Simulation summary

Task: estimate the DFT (PBEsol) result for Co3 Ni1 Si4 Ta2 in C222.
Answer: calculated band gap 0.00 eV

Q: What does SOGGA11-X give for Ga4 S1 Se3 in P6_3mc (under 6 GPa)?
A: The calculated band gap is 3.15 eV.

Q: What does GLLB-SC give for tetragonal barium zirconium sulfide?
A: The calculated band gap is 2.28 eV.
In the lab, BaZrS3 (Pnma) shows a band gap of 1.92 eV (single crystal, 295 K, band-to-band photoluminescence).

Task: estimate the LC-ωPBE result for K1 Na1 P1 Rb1 in P6_3mc.
Answer: calculated band gap 5.16 eV